Relaxed structures from a DFT study of Pb on Al's site in LaAlO3 (R-3c)

They can include metastable forms and reference structures, such as a clean host or a free molecule. Learned potentials proposed many of the starting structures, and made any amorphous part.

A periodic cell (Al15La16O48Pb, charge +1), relaxed in r2SCAN with forces of up to 0.17 eV/Å left:
80
Lattice="-5.3688 3.0997 8.7405 -5.3688 -3.0997 -8.7405 0 -6.1993 8.7405" pbc="T T T"
La -5.368 -3.1 -5.388
Al -2.685 -1.55 -4.369
O -5.261 -4.64 -3.282
O -6.755 -2.411 -3.279
O -4.077 -2.233 -3.268
Al -5.369 -3.1 -2.193
La -5.347 -6.077 -1.111
O -6.665 -3.963 -1.111
O -3.982 -3.792 -1.1
La -7.955 -1.629 -1.107
O -5.468 -1.558 -1.094
La -2.804 -1.589 -1.111
Al -2.686 -4.65 0.002
Al -5.369 0 0.001
Pb 0 0 0.001
O -6.756 -5.591 1.034
O -2.511 -3.046 1.027
O -6.83 -0.648 1.043
O -7.849 -3.154 1.143
La -5.37 -3.103 1.124
O -5.008 -7.624 1.161
O -4.071 -5.212 1.159
O -9.473 -1.132 1.178
O -4.175 -0.914 1.15
O -1.608 -0.516 1.192
Al -5.361 -6.156 2.216
Al -8.02 -1.581 2.218
Al -2.727 -1.563 2.219
O -6.656 -7.159 3.207
O -1.222 -2.188 3.219
O -8.239 0.03 3.226
La -2.679 -4.657 3.291
La -8.064 -4.648 3.285
O -5.593 -4.645 3.29
O -3.932 -2.527 3.274
O -6.594 -2.144 3.284
La -5.364 0.011 3.289
O -3.971 -6.783 3.371
O -9.258 -2.484 3.363
O -2.893 -0.053 3.381
Al -5.37 -3.1 4.371
Al 0 -3.1 4.371
Al -2.686 1.549 4.371
O -7.845 -6.146 5.36
O -1.48 -3.715 5.38
La -8.064 -1.544 5.449
O -6.769 0.581 5.372
La -5.371 -6.211 5.456
O -2.499 -6.229 5.515
O -4.144 -4.054 5.458
O -9.518 -4.013 5.523
O -6.807 -3.673 5.468
O -5.147 -1.556 5.455
La -2.676 -1.55 5.453
O -4.083 0.96 5.536
Al -8.012 -4.637 6.523
Al -2.719 -4.62 6.524
Al -5.379 -0.043 6.526
O -9.131 -5.684 7.55
O -6.564 -5.287 7.592
O -1.266 -5.066 7.564
La -5.37 -3.102 7.622
O -2.889 -3.045 7.598
O -6.668 -0.988 7.584
O -5.732 1.423 7.583
O -3.908 -5.552 7.7
O -8.228 -3.152 7.714
O -3.984 -0.61 7.709
Al -2.685 -1.55 8.742
La -7.937 -4.608 9.85
O -5.272 -4.643 9.839
La -2.785 -4.57 9.844
O -6.756 -2.407 9.843
O -4.074 -2.237 9.852
La -5.39 -0.124 9.856
Al -5.371 -3.1 10.935
O -6.662 -3.967 12.011
O -3.983 -3.787 12.021
O -5.479 -1.561 12.027
La -5.371 -3.103 14.132

A periodic cell (Al15La16O48Pb, charge -1), relaxed in r2SCAN with forces of up to 0.18 eV/Å left:
80
Lattice="-5.3688 3.0997 8.7405 -5.3688 -3.0997 -8.7405 0 -6.1993 8.7405" pbc="T T T"
La -5.375 -3.106 -5.558
Al -8.057 -1.552 -4.351
O -5.252 -4.663 -3.277
O -6.77 -2.433 -3.284
O -4.08 -2.231 -3.276
Al -5.37 -3.107 -2.218
La -5.36 -6.083 -1.081
O -6.652 -3.967 -1.106
O -3.989 -3.78 -1.098
La -7.949 -1.625 -1.083
O -5.48 -1.569 -1.102
La -2.807 -1.601 -1.079
O -6.785 -5.58 1.025
O -2.522 -3.096 1.028
O -6.799 -0.644 1.032
O -4.086 -5.236 1.141
O -7.85 -3.153 1.14
La -5.369 -3.109 1.101
O -4.164 -0.93 1.134
O -5.066 -7.685 1.231
O -9.489 -1.091 1.229
O -1.554 -0.555 1.227
Al -5.364 -6.175 2.199
Al -8.033 -1.58 2.2
Al -2.715 -1.565 2.198
O -6.665 -7.129 3.241
O -5.598 -4.641 3.248
O -3.933 -2.534 3.244
O -1.24 -2.21 3.244
O -8.22 0.022 3.239
La -8.05 -4.667 3.263
La -2.678 -4.641 3.259
O -6.587 -2.141 3.252
La -5.381 -0.005 3.258
O -3.94 -6.759 3.387
O -9.251 -2.526 3.386
O -2.923 -0.039 3.381
Al -5.371 -3.106 4.347
Al -0.005 -3.114 4.388
Al -8.05 1.538 4.388
O -7.863 -6.158 5.381
La -5.363 -6.234 5.449
O -4.151 -4.104 5.398
O -6.841 -3.659 5.401
O -1.479 -3.742 5.382
La -8.084 -1.552 5.442
O -5.108 -1.558 5.406
La -2.666 -1.54 5.437
O -6.761 0.571 5.367
O -2.443 -6.239 5.572
O -9.545 -4.082 5.574
O -4.118 0.991 5.579
Al -7.954 -4.638 6.536
Al -2.75 -4.583 6.534
Al -5.406 -0.101 6.533
O -6.347 -5.224 7.45
O -3.033 -2.894 7.456
O -6.72 -1.199 7.452
La -5.368 -3.108 7.622
O -3.88 -5.582 7.703
O -8.274 -3.159 7.702
O -3.979 -0.57 7.715
O -8.643 -5.637 7.838
O -1.528 -4.7 7.822
O -5.939 1.009 7.818
Al -5.346 -6.182 8.715
Al -8.052 -1.59 8.714
Al -2.716 -1.543 8.718
O -5.261 -4.658 9.844
La -8.024 -4.643 9.848
La -2.713 -4.637 9.846
O -6.77 -2.426 9.841
O -4.078 -2.234 9.847
La -5.382 -0.041 9.85
Al -5.371 -3.106 10.89
O -6.649 -3.972 12.023
O -3.989 -3.778 12.032
O -5.486 -1.574 12.027
La -5.375 -3.11 13.997
Pb -5.36 -3.111 17.115

A periodic cell (Al15La16O48Pb, atomic moments summing to 0.9 μB), relaxed in r2SCAN:
80
Lattice="-5.3688 3.0997 8.7405 -5.3688 -3.0997 -8.7405 0 -6.1993 8.7405" pbc="T T T"
La -5.371 -3.103 -5.483
O -5.254 -4.657 -3.282
O -6.77 -2.43 -3.282
O -4.082 -2.23 -3.277
Al -5.37 -3.107 -2.214
La -5.345 -6.076 -1.098
O -6.654 -3.97 -1.11
O -3.984 -3.785 -1.105
La -7.95 -1.641 -1.098
O -5.476 -1.566 -1.105
La -2.814 -1.598 -1.095
O -6.773 -5.599 1.019
O -2.508 -3.074 1.021
O -6.826 -0.644 1.023
O -4.082 -5.223 1.141
O -7.845 -3.16 1.137
La -5.37 -3.11 1.109
O -4.178 -0.933 1.138
O -5.025 -7.659 1.236
O -9.489 -1.133 1.244
O -1.598 -0.526 1.245
Al -5.362 -6.165 2.211
Al -8.023 -1.587 2.213
Al -2.727 -1.569 2.212
O -6.665 -7.149 3.224
O -1.225 -2.203 3.226
O -8.228 0.028 3.23
La -8.061 -4.668 3.269
La -2.672 -4.659 3.269
O -5.604 -4.641 3.257
O -3.928 -2.545 3.254
O -6.58 -2.138 3.257
La -5.376 0.007 3.269
O -3.951 -6.758 3.387
O -9.241 -2.519 3.387
O -2.924 -0.053 3.391
Al -5.37 -3.107 4.351
Al -8.05 1.543 4.375
Al -2.69 1.547 4.377
La -5.376 -6.227 5.445
O -7.847 -6.149 5.359
O -4.159 -4.092 5.419
O -6.828 -3.66 5.422
O -1.494 -3.727 5.359
O -5.119 -1.563 5.42
La -2.668 -1.553 5.446
La -8.07 -1.545 5.445
O -6.766 0.56 5.357
O -2.462 -6.243 5.549
O -9.545 -4.059 5.553
O -4.105 0.986 5.559
Al -7.979 -4.629 6.511
Al -2.747 -4.604 6.511
Al -5.386 -0.087 6.512
O -6.457 -5.25 7.524
O -2.968 -2.979 7.528
O -6.684 -1.099 7.523
La -5.37 -3.106 7.618
O -8.86 -5.653 7.688
O -3.9 -5.57 7.696
O -1.409 -4.861 7.676
O -8.243 -3.15 7.698
O -3.973 -0.598 7.701
O -5.846 1.185 7.688
Al -5.36 -6.192 8.725
Al -8.049 -1.573 8.724
Al -2.703 -1.554 8.724
O -5.261 -4.657 9.843
La -7.984 -4.637 9.834
La -2.743 -4.605 9.832
O -6.768 -2.426 9.844
O -4.079 -2.236 9.848
La -5.389 -0.085 9.835
Al -5.371 -3.108 10.913
O -6.648 -3.971 12.025
O -3.988 -3.781 12.03
O -5.482 -1.574 12.028
Al -5.372 -0.012 13.116
La -5.375 -3.109 14.078
Pb -5.369 -3.114 17.324

A periodic cell (Al39La40O120Pb, charge +1), relaxed in r2SCAN:
200
Lattice="-2.6844 -4.6495 13.1107 8.0532 7.7492 8.7405 -13.4219 1.5498 4.3702" pbc="T T T"
Pb 0 0 0
La -5.384 -0.001 3.29
O -2.902 -0.032 3.348
O -1.267 2.16 3.26
O 1.424 2.521 3.338
La -0.002 -0.001 3.373
Al -2.695 1.548 4.376
Al -8.037 1.556 4.369
O -9.484 0.916 5.444
O -2.516 3.11 5.446
La -2.689 -1.551 5.472
O -6.797 0.641 5.479
O -1.42 0.643 5.47
O 1.257 0.905 5.464
O -4.119 0.955 5.482
O -7.9 3.104 5.476
La -5.368 3.106 5.466
La -0.005 3.104 5.47
O 2.858 3.085 5.487
Al 2.667 4.634 6.549
Al -5.364 0.009 6.556
Al -0.002 -0.001 6.574
Al -2.684 4.649 6.555
O -3.923 -0.62 7.618
O -10.911 1.563 7.636
La -2.686 1.557 7.64
O -9.319 3.748 7.642
O -3.953 3.728 7.626
O 1.405 3.742 7.64
La 5.253 6.154 7.622
O -6.611 -0.922 7.658
O -1.256 -0.913 7.659
O -9.277 -0.608 7.658
O -5.539 1.549 7.662
O -0.155 1.547 7.654
La -8.039 1.557 7.658
O -6.635 4.019 7.661
O -1.274 4.004 7.654
O 4.085 4.004 7.661
Al -8.053 -1.55 8.741
Al -2.689 -1.54 8.734
Al -10.74 3.107 8.747
Al -5.362 3.101 8.738
Al -0.002 3.099 8.739
O -1.442 -2.463 9.849
O -4.159 -2.149 9.769
O -13.272 0.006 9.831
La -10.735 -0.001 9.841
O -7.88 -0.005 9.846
La -5.376 0.015 9.823
O -2.53 0.005 9.84
La 0.004 0.021 9.828
O -9.472 2.179 9.82
O -4.095 2.191 9.82
O 1.273 2.199 9.826
O -6.785 2.47 9.848
O -1.411 2.458 9.836
La -8.06 4.636 9.831
O -5.166 4.639 9.818
La -2.668 4.638 9.822
O 0.152 4.647 9.828
La 2.666 4.632 9.84
O -1.427 6.837 9.848
O 1.238 7.111 9.81
O 3.881 6.809 9.864
O 6.445 7.2 9.926
Al -5.414 -3.063 10.886
Al -8.06 1.551 10.931
Al -2.683 1.574 10.916
Al 2.685 1.55 10.925
Al -5.377 6.145 10.888
Al 0.017 6.189 10.915
Al 5.317 6.177 10.963
O -3.972 -3.533 11.93
O -5.695 7.62 11.944
O -10.901 -1.562 12.033
O -0.172 -1.556 12.039
La -13.416 -1.547 12.009
La -8.076 -1.542 12.008
O -5.587 -1.504 11.983
La -2.665 -1.426 11.994
O -9.324 0.624 12.011
O 1.411 0.631 11.997
O -3.959 0.665 12.014
O -11.997 0.911 12.011
O -6.648 0.941 12.041
O -1.273 0.911 12.02
La -10.743 3.102 12.018
O -8.254 3.084 12.031
La -5.366 3.08 12.01
O -2.839 3.111 12.006
La 0.004 3.099 12.022
O 2.518 3.086 12.031
O -6.645 5.209 11.978
O 4.112 5.239 12.024
O -1.258 5.298 12.016
O 1.43 5.549 12.005
O -3.949 5.57 12.04
La -2.585 7.671 11.992
O -0.13 7.745 12.017
Al -10.74 0.008 13.11
Al -5.384 0.011 13.107
Al 0.008 0.016 13.116
Al -8.061 4.634 13.106
Al -2.669 4.639 13.114
Al 2.687 4.642 13.111
La -10.722 -3.099 14.192
O -7.923 -3.095 14.205
La -5.468 -3.021 14.229
O -9.483 -0.9 14.217
O -4.105 -0.92 14.182
O -12.165 -0.59 14.198
O -6.796 -0.647 14.206
O -1.408 -0.559 14.244
O -5.214 1.539 14.216
O -10.572 1.564 14.191
La -8.058 1.552 14.198
La -2.687 1.568 14.212
O 0.201 1.566 14.19
La 2.69 1.55 14.203
O -6.78 3.739 14.201
O -1.405 3.709 14.181
O 3.945 3.74 14.211
O -9.464 4.019 14.225
O -4.094 3.984 14.208
O 1.271 4.025 14.21
La -5.386 6.076 14.23
O -7.881 6.206 14.183
O -2.466 6.154 14.238
La 0.023 6.192 14.214
O 2.848 6.212 14.189
O -2.357 -2.97 14.278
O -4.081 8.183 14.292
Al -13.37 -1.527 15.258
Al -8.071 -1.539 15.307
Al -2.676 -1.495 15.334
Al -5.37 3.075 15.305
Al 0.007 3.099 15.291
Al -2.639 7.713 15.335
O -14.498 -2.55 16.295
O -9.291 -2.461 16.412
O -11.934 -2.159 16.357
O -6.626 -2.187 16.374
La -10.72 0.018 16.381
O -8.205 0.003 16.393
La -5.384 0.011 16.401
O -2.888 0.01 16.404
La 0.007 0.014 16.392
O -6.643 2.191 16.385
O -1.268 2.18 16.374
O -9.326 2.451 16.395
O -3.958 2.458 16.401
O 1.419 2.471 16.401
La -8.058 4.628 16.394
O -5.524 4.645 16.381
La -2.677 4.634 16.398
O 5.219 4.644 16.39
O -0.172 4.655 16.375
La 2.683 4.65 16.38
O -6.611 7.113 16.372
O -3.894 6.798 16.453
Al -2.691 1.548 17.484
Al 2.687 1.543 17.475
Al -8.052 1.551 17.483
Al -5.364 6.19 17.487
La -13.306 -1.504 18.6
O -12.138 0.647 18.561
O -6.779 0.646 18.568
O -1.418 0.631 18.56
O -9.459 0.908 18.581
O -4.1 0.922 18.596
O 1.267 0.902 18.58
O -7.897 3.103 18.567
La -5.368 3.093 18.581
O -2.514 3.1 18.559
La -0.015 3.092 18.563
O 2.857 3.087 18.586
O -4.13 5.27 18.604
O 1.224 5.258 18.564
O -6.797 5.563 18.562
O -1.442 5.571 18.564
Al -8.051 4.651 19.647
Al -10.72 0.016 19.672
Al -2.689 4.64 19.665
La -8.048 1.547 20.75
O -0.153 1.546 20.745
O -10.911 1.564 20.734
O -3.934 3.696 20.74
O -1.256 4.01 20.743
O -5.537 1.539 20.776
La -2.684 1.544 20.755
O -9.31 3.744 20.758
O 1.43 3.733 20.778
O -6.633 4.008 20.751
Al -5.358 3.101 21.846
Al -0.017 3.093 21.852
La -8.051 4.653 22.847
O -9.476 2.129 22.883
O -5.151 4.682 22.874
O -6.786 2.489 22.961

A periodic cell (Al39La40O120Pb, charge -1), relaxed in r2SCAN:
200
Lattice="-2.6844 -4.6495 13.1107 8.0532 7.7492 8.7405 -13.4219 1.5498 4.3702" pbc="T T T"
La 0 -0.004 3.188
La -5.362 -0.001 3.285
O -1.256 2.175 3.287
O 1.433 2.542 3.344
O -2.891 -0.032 3.358
Al -7.996 1.578 4.353
Al -2.683 1.553 4.381
O -9.456 0.92 5.415
O 1.25 0.906 5.448
La -2.667 -1.54 5.457
O -6.795 0.631 5.485
O -1.441 0.641 5.499
O -4.121 0.96 5.479
O -7.883 3.109 5.479
La -5.356 3.111 5.458
O -2.508 3.115 5.455
La -0.003 3.087 5.451
O 2.844 3.083 5.498
Al -0.005 -0.002 6.547
Al -5.362 0.016 6.554
Al -2.685 4.649 6.563
Al 2.66 4.636 6.551
O -6.615 -0.916 7.649
O -9.283 -0.595 7.642
O -3.918 -0.613 7.62
O -10.889 1.573 7.629
La -8.052 1.571 7.639
La -2.682 1.558 7.639
O -0.157 1.551 7.646
O -3.954 3.711 7.607
O 1.389 3.754 7.64
O -1.243 -0.925 7.694
O -5.548 1.557 7.657
O -9.309 3.765 7.663
O -6.638 4.026 7.657
O -1.281 4.008 7.664
O 4.065 4.013 7.67
La 5.26 6.157 7.661
Al -8.067 -1.543 8.731
Al -10.747 3.108 8.744
Al -5.364 3.104 8.73
Al -0.006 3.104 8.737
Al -2.695 -1.536 8.757
O -4.169 -2.152 9.766
O -13.294 -0.007 9.839
La -10.76 0.012 9.822
O -7.881 -0.003 9.849
La -5.392 0.036 9.821
O -2.525 0.004 9.85
La 0.004 0.026 9.837
O -9.48 2.171 9.811
O -4.088 2.202 9.819
O 1.27 2.21 9.825
O -1.408 2.45 9.831
La -8.08 4.624 9.827
La -2.666 4.636 9.838
O 0.147 4.646 9.837
La 2.673 4.636 9.837
O -5.136 4.659 9.753
O 3.898 6.821 9.839
O 1.248 7.092 9.812
O -1.478 -2.51 9.923
O -6.792 2.479 9.852
O -1.425 6.836 9.851
O 6.506 7.179 9.945
Al -5.468 -3.001 10.898
Al -8.083 1.556 10.94
Al -2.677 1.566 10.92
Al 2.685 1.568 10.927
Al -5.405 6.08 10.899
Al 0.02 6.193 10.921
Al 5.343 6.186 10.937
O -5.783 -1.321 11.835
O -6.72 4.964 11.832
O -10.915 -1.574 12.033
La -13.405 -1.543 12.01
La -8.119 -1.546 12.015
O -0.097 -1.485 11.992
La -2.667 -1.433 12.036
O -9.345 0.593 12.001
O -3.967 0.67 12.013
O 1.423 0.69 12.018
O -11.994 0.915 11.981
O -1.264 0.925 12.03
La -10.78 3.098 12.014
La -5.341 3.068 12.02
O -2.802 3.089 12.013
La 0.007 3.101 12.029
O 2.523 3.107 12.027
O -1.24 5.295 12.028
O 4.114 5.258 12.005
O -3.926 5.484 12.001
O 1.434 5.555 12.013
La -2.588 7.679 12.035
O -0.113 7.751 12.009
O -6.684 1.042 12.091
O -8.382 3.043 12.059
O -4.277 -3.159 12.202
O -5.866 7.174 12.216
Al -10.752 0.008 13.101
Al -5.424 0.026 13.094
Al 0.024 0.025 13.113
Al -8.076 4.601 13.086
Al -2.668 4.625 13.113
Al 2.694 4.651 13.107
O -12.205 -0.569 14.125
La -10.708 -3.102 14.195
O -7.942 -3.099 14.208
La -5.413 -3.076 14.231
O -9.5 -0.899 14.239
O -4.125 -0.909 14.163
O -6.812 -0.634 14.204
O -1.405 -0.573 14.225
O -5.209 1.536 14.229
O -10.591 1.569 14.192
La -8.069 1.554 14.191
La -2.694 1.564 14.213
O 0.204 1.567 14.217
La 2.691 1.559 14.202
O -6.791 3.723 14.197
O -1.402 3.704 14.178
O 3.951 3.748 14.197
O -9.472 4.027 14.24
O -4.079 3.969 14.221
O 1.279 4.025 14.217
La -5.369 6.146 14.232
O -7.89 6.181 14.163
O -2.477 6.154 14.228
La 0.02 6.206 14.209
O 2.859 6.212 14.192
O -2.4 -3.015 14.308
O -4.097 8.234 14.311
Al -13.295 -1.511 15.271
Al -8.047 -1.546 15.311
Al -2.677 -1.52 15.314
Al -5.372 3.081 15.304
Al 0.002 3.11 15.298
Al -2.657 7.73 15.309
O -11.673 -2.079 16.209
O -6.592 -2.162 16.384
O -8.192 0.008 16.402
La -5.38 0.005 16.38
O -2.885 0.011 16.386
La 0.009 0.013 16.387
La -10.702 0.054 16.388
O -6.642 2.193 16.387
O -1.272 2.183 16.374
O -9.324 2.462 16.398
O -3.962 2.45 16.409
O 1.417 2.505 16.439
La -8.047 4.644 16.365
O -5.522 4.623 16.41
La -2.689 4.634 16.391
O -0.2 4.673 16.35
La 2.672 4.673 16.383
O 5.228 4.653 16.381
O -6.624 7.082 16.379
O -9.179 -2.492 16.468
O -3.89 6.799 16.468
O -14.015 -2.465 16.58
Al -2.693 1.546 17.483
Al 2.682 1.548 17.5
Al -8.044 1.559 17.482
Al -5.367 6.19 17.491
O 1.213 5.225 18.494
La -13.373 -1.52 18.602
O -1.422 0.629 18.551
O -12.13 0.669 18.569
O -6.771 0.662 18.576
O -9.451 0.919 18.588
O -4.099 0.927 18.611
O 1.26 0.905 18.581
O -7.902 3.107 18.564
La -5.372 3.09 18.576
O -2.524 3.101 18.555
La -0.025 3.095 18.578
O -4.138 5.269 18.61
O -6.797 5.556 18.567
O -1.453 5.574 18.558
O 2.905 3.089 18.655
Al -8.055 4.655 19.617
Al -10.729 0.018 19.668
Al -2.707 4.637 19.662
O -0.179 1.544 20.744
O -10.907 1.586 20.731
O -3.964 3.686 20.731
O -9.328 3.764 20.746
O 1.336 3.76 20.728
O -1.303 3.99 20.745
La -8.061 1.532 20.755
O -5.564 1.53 20.814
La -2.689 1.544 20.758
O -6.65 3.994 20.75
Al -0.028 3.102 21.843
Al -5.364 3.101 21.872
La -8.057 4.654 22.718
O -9.468 2.14 22.884
O -5.162 4.686 22.881
O -6.81 2.536 23.037
Pb -8.051 4.65 25.839

A periodic cell (Al39La40O120Pb, atomic moments summing to 0.9 μB), relaxed in r2SCAN:
200
Lattice="-2.6844 -4.6495 13.1107 8.0532 7.7492 8.7405 -13.4219 1.5498 4.3702" pbc="T T T"
La -5.372 0 3.283
La 0.001 -0.005 3.273
O -1.263 2.169 3.275
O 1.433 2.545 3.35
O -2.908 -0.038 3.363
Al -8.014 1.569 4.357
Al -2.691 1.551 4.373
O -9.48 0.923 5.412
O 1.254 0.907 5.449
O -2.513 3.114 5.445
La -2.675 -1.546 5.459
O -6.8 0.633 5.481
O -1.433 0.642 5.483
O -4.125 0.965 5.478
O -7.889 3.104 5.478
La -5.363 3.11 5.457
La -0.005 3.091 5.455
O 2.858 3.083 5.494
Al 2.662 4.633 6.545
Al -5.362 0.014 6.552
Al -0.002 -0.002 6.554
Al -2.686 4.648 6.554
O -9.271 -0.595 7.639
O -3.911 -0.614 7.606
O -0.153 1.549 7.645
O -10.892 1.571 7.631
La -8.046 1.569 7.645
La -2.681 1.557 7.633
O -3.954 3.715 7.607
O 1.396 3.747 7.633
O -9.314 3.76 7.648
La 5.241 6.155 7.639
O -6.607 -0.924 7.65
O -1.243 -0.922 7.676
O -5.547 1.552 7.659
O -6.637 4.025 7.657
O -1.278 4.005 7.653
O 4.075 4.01 7.663
Al -2.692 -1.538 8.741
Al -10.741 3.11 8.742
Al -5.361 3.101 8.728
Al -0.002 3.103 8.731
O -4.177 -2.143 9.745
O -13.283 -0.001 9.83
La -10.748 0.007 9.826
O -7.875 -0.006 9.845
La -5.384 0.025 9.818
O -2.525 0.003 9.844
La 0.008 0.032 9.824
O -9.473 2.173 9.812
O -4.09 2.193 9.813
O 1.275 2.208 9.82
O -6.787 2.479 9.849
O -1.407 2.454 9.827
La -8.069 4.629 9.826
O -5.141 4.647 9.775
La -2.663 4.634 9.821
O 0.149 4.649 9.824
La 2.668 4.632 9.834
O -1.429 6.837 9.849
O 3.886 6.811 9.846
O 1.24 7.105 9.804
O -1.47 -2.494 9.888
O 6.471 7.202 9.967
Al -5.45 -3.029 10.875
Al -8.07 1.553 10.933
Al -2.679 1.573 10.912
Al 2.688 1.561 10.923
Al -5.389 6.102 10.876
Al 0.022 6.19 10.912
Al 5.329 6.181 10.951
O -5.696 -1.412 11.906
O -6.677 5.074 11.9
O -10.908 -1.568 12.03
La -13.411 -1.546 12.004
La -8.099 -1.544 12.006
O -0.132 -1.512 12.004
La -2.658 -1.416 12.012
O -9.331 0.606 12.003
O -3.961 0.668 12.008
O 1.421 0.664 12.003
O -11.99 0.917 11.985
O -1.266 0.923 12.021
La -10.758 3.1 12.007
O -8.319 3.062 12.042
La -5.351 3.072 12.011
O -2.821 3.1 12.003
La 0.007 3.102 12.022
O 2.522 3.096 12.027
O 4.116 5.241 12.007
O -1.245 5.295 12.017
O -3.933 5.523 12.012
O 1.436 5.552 12.001
La -2.578 7.662 12.013
O -0.119 7.747 12.009
O -4.138 -3.315 12.061
O -6.663 0.994 12.061
O -5.799 7.362 12.079
Al -10.745 0.011 13.099
Al -5.405 0.018 13.096
Al 0.02 0.022 13.109
Al -8.067 4.616 13.093
Al -2.667 4.63 13.108
Al 2.693 4.647 13.104
O -12.186 -0.568 14.15
La -10.714 -3.099 14.191
O -7.928 -3.095 14.198
La -5.434 -3.05 14.212
O -9.495 -0.899 14.227
O -4.115 -0.926 14.159
O -6.805 -0.637 14.203
O -1.406 -0.563 14.226
O -5.208 1.535 14.22
O -10.577 1.571 14.184
La -8.061 1.553 14.19
La -2.689 1.568 14.208
O 0.208 1.565 14.201
La 2.694 1.555 14.199
O -6.785 3.728 14.197
O -1.405 3.701 14.172
O 3.948 3.746 14.204
O -9.465 4.027 14.232
O -4.087 3.978 14.208
O 1.275 4.027 14.207
La -5.379 6.114 14.216
O -7.875 6.198 14.16
O -2.466 6.152 14.228
La 0.025 6.198 14.209
O 2.856 6.214 14.183
O -2.366 -2.997 14.326
O -4.099 8.197 14.335
Al -13.323 -1.511 15.247
Al -8.057 -1.543 15.304
Al -2.674 -1.507 15.324
Al -5.37 3.079 15.301
Al 0.005 3.105 15.289
Al -2.647 7.719 15.322
O -11.793 -2.107 16.278
O -14.217 -2.503 16.44
O -9.23 -2.479 16.437
O -6.607 -2.177 16.369
La -10.708 0.039 16.381
O -8.196 0.006 16.393
La -5.384 0.006 16.387
O -2.891 0.014 16.386
La 0.011 0.011 16.383
O -6.641 2.192 16.384
O -1.268 2.18 16.369
O -9.322 2.457 16.392
O -3.959 2.456 16.401
O 1.419 2.495 16.42
La -8.048 4.636 16.377
O -5.521 4.634 16.391
La -2.685 4.633 16.391
O 5.227 4.644 16.39
O -0.19 4.665 16.354
La 2.681 4.662 16.373
O -6.615 7.091 16.375
O -3.879 6.789 16.472
Al -2.693 1.546 17.477
Al 2.687 1.546 17.48
Al -8.047 1.555 17.478
Al -5.363 6.187 17.487
Al -0.006 6.202 17.469
O -1.419 0.627 18.547
O 1.211 5.234 18.521
La -13.342 -1.518 18.583
O -12.135 0.65 18.555
O -6.773 0.656 18.567
O -9.454 0.913 18.579
O -4.099 0.925 18.601
O 1.265 0.904 18.576
O -7.901 3.105 18.563
La -5.368 3.092 18.575
O -2.515 3.1 18.551
La -0.024 3.092 18.563
O 2.893 3.083 18.621
O -4.139 5.265 18.61
O -6.797 5.559 18.564
O -1.452 5.577 18.553
Al -8.052 4.653 19.633
Al -10.726 0.018 19.665
Al -2.698 4.638 19.66
La -8.057 1.54 20.746
La -2.686 1.543 20.75
O -0.169 1.545 20.738
O -10.914 1.581 20.719
O -3.947 3.683 20.729
O 1.38 3.745 20.746
O -1.279 4.002 20.738
O -5.554 1.533 20.794
O -9.314 3.759 20.756
O -6.645 4.002 20.755
Al -0.025 3.099 21.843
Al -5.36 3.103 21.854
La -8.053 4.655 22.789
O -9.471 2.122 22.863
O -5.145 4.692 22.858
O -6.8 2.525 23
Pb -8.051 4.648 26.044

A periodic cell (Al15La16O48Pb, charge +1), relaxed in r2SCAN with forces of up to 0.12 eV/Å left:
80
Lattice="-5.3688 3.0997 8.7405 -5.3688 -3.0997 -8.7405 0 -6.1993 8.7405" pbc="T T T"
La -5.374 -3.125 -5.34
Al -2.698 -1.547 -4.36
O -4.115 -2.343 -3.359
O -5.411 -4.694 -3.191
O -6.791 -2.407 -3.239
Al -5.389 -3.094 -2.173
La -2.777 -1.612 -1.155
O -5.359 -1.496 -1.161
La -5.36 -6.081 -1.116
O -3.982 -3.794 -1.113
La -8.008 -1.577 -1.111
O -6.651 -3.84 -0.978
Al -2.698 -4.646 0.009
Al -5.383 0.002 0.01
Pb -0.014 0.002 0.008
O -1.665 -0.904 0.886
O -6.865 -0.771 0.943
O -4.108 -5.517 0.954
O -6.797 -5.592 1.075
La -5.392 -3.086 1.104
O -2.792 -3.211 1.239
O -9.501 -1.126 1.217
O -4.217 -0.899 1.2
O -7.991 -3.221 1.252
O -5.394 -7.817 1.454
Al -5.384 -6.152 2.234
Al -8.031 -1.577 2.229
Al -2.741 -1.57 2.221
O -5.37 -4.515 3.127
O -1.222 -2.205 3.201
O -8.117 0.097 3.155
O -2.613 0.096 3.153
O -3.955 -6.786 3.338
La -8.063 -4.658 3.277
La -2.726 -4.632 3.289
O -6.594 -2.145 3.275
La -5.376 0.003 3.283
O -6.668 -6.843 3.469
O -9.263 -2.34 3.48
O -3.923 -2.277 3.482
Al -5.383 -3.099 4.38
Al -0.013 -3.098 4.38
Al -2.698 1.551 4.379
O -6.842 -3.92 5.278
O -1.502 -3.854 5.278
O -4.097 0.646 5.287
O -6.81 0.593 5.423
La -5.392 -6.203 5.474
O -4.17 -4.051 5.484
La -8.038 -1.564 5.47
La -2.703 -1.537 5.484
O -8.152 -6.292 5.606
O -2.648 -6.291 5.605
O -9.542 -3.991 5.558
O -5.397 -1.682 5.632
Al -8.023 -4.625 6.539
Al -2.733 -4.618 6.531
Al -5.38 -0.044 6.525
O -5.361 1.621 7.306
O -1.262 -5.069 7.542
O -7.971 -2.982 7.52
O -2.773 -2.975 7.509
O -6.548 -5.297 7.559
La -5.375 -3.111 7.656
O -3.968 -0.607 7.684
O -3.899 -5.426 7.816
O -6.655 -0.676 7.805
O -9.101 -5.289 7.873
Al -2.698 -1.548 8.751
O -4.114 -2.357 9.738
O -5.404 -4.7 9.921
La -7.986 -4.581 9.915
La -2.758 -4.619 9.87
O -6.781 -2.399 9.871
La -5.401 -0.113 9.875
Al -5.376 -3.102 10.933
O -5.354 -1.502 11.95
O -3.974 -3.789 11.999
O -6.649 -3.851 12.121
La -5.39 -3.069 14.103
